Q: What does DFT (r2SCAN) give for ordered Al₀.₂₅Ga₀.₇₅Sb (space group P4̄3m)?
A: The atomic volume is 29.0 Å³ per atom.

As measured, Al (Fm-3m) has a volume of 16.41 Å³/atom (diffraction).
Task: estimate the optB88-vdW result for Al.
Answer: atomic volume 16.7 Å³ per atom